Simulation summary

KNaTiF<sub>6</sub> (P312, #149), under biaxial strain of +2% in the (10-10) plane | MS1 | computed band gap: 5.7 eV
Mg2Zn2SnPbO8 (C2/m), on the lattice of Mg2Zn2SnGeO8 | LDA | computed smallest direct gap: 1.751 eV
CaLaAu4 (Imm2) | PBEsol | density of states within about 0.2 eV of the Fermi level: 0.535 states/eV per atom | shear modulus (Hill average): 16.69 GPa | Young's modulus (Hill average): 47.08 GPa | Poisson's ratio (Hill average): 0.410 | longitudinal speed of sound in a polycrystal: 3.030 km/s | transverse speed of sound in a polycrystal: 1.182 km/s
PdCuAl<sub>2</sub> (Fm-3m, #225) | HSE06 | density of states within about 0.2 eV of the Fermi level: 0.167 states/eV per atom | mean Fermi velocity: 14.63 10⁵ m/s
magnesium sulfide (MgS) (P4<sub>2</sub>/mnm, #136) | MACE-MPA-0 (machine-learned potential) | volume: 24 Å³/atom; vs experiment: MgS (Fm-3m): volume = 17.61 Å³/atom (diffraction)
ZrP<sub>2</sub>O<sub>6</sub>F<sub>2</sub> (P-3m1, #164) | r2SCAN+D3(BJ) (remark: doubtful) | hole mass (harmonic mean over directions): 2.215 m_e
Co<sub>2</sub>NiAl (P4/mmm, #123), at 3 GPa | HSE06 | lowest optical phonon at the zone centre (negative if imaginary): 179.9 cm⁻¹
Mo<sub>4</sub>C<sub>3</sub>Si (Pmm2, #25) | r2SCAN | density of states within about 0.2 eV of the Fermi level: 0.337 states/eV per atom
TaPt<sub>6</sub>Sn (P4/mmm, #123) | HISS | density of states within about 0.2 eV of the Fermi level: 0.335 states/eV per atom
GaAl<sub>5</sub>N<sub>5</sub>P (R3, #146) | r2SCAN | bulk modulus: 174 GPa
CsAg<sub>3</sub>Se<sub>2</sub> (P-3m1, #164) | MGGAC | hole mass (harmonic mean over directions): 0.631 m_e
Hg<sub>2</sub>Zn<sub>2</sub>SSe<sub>3</sub> (R3m, #160) | PBEsol (remark: without LO-TO splitting) | highest zone-center phonon frequency: 272 cm-1
aluminum nitride (AlN) (R3m, #160), at 5 GPa | GAM | computed band gap: 4.2 eV; vs experiment: AlN (adamantine, P63mc) at ambient pressure: band gap = 6.2 eV (300 K)
2H-molybdenum ditelluride (P6<sub>3</sub>/mmc, #194), under biaxial strain of +2% in the (0001) plane | rev-vdW-DF2 | energy relative to the unstrained cell: 8.479 meV/atom | mean in-plane stress, positive in tension: 2.806 GPa
CsCaP (P4/nmm, #129) | r2SCAN | mean electron effective mass: 0.56 m_e
Ge<sub>2</sub>Si<sub>3</sub> (Imm2, #44) | PBEsol | computed smallest direct gap: 0.293 eV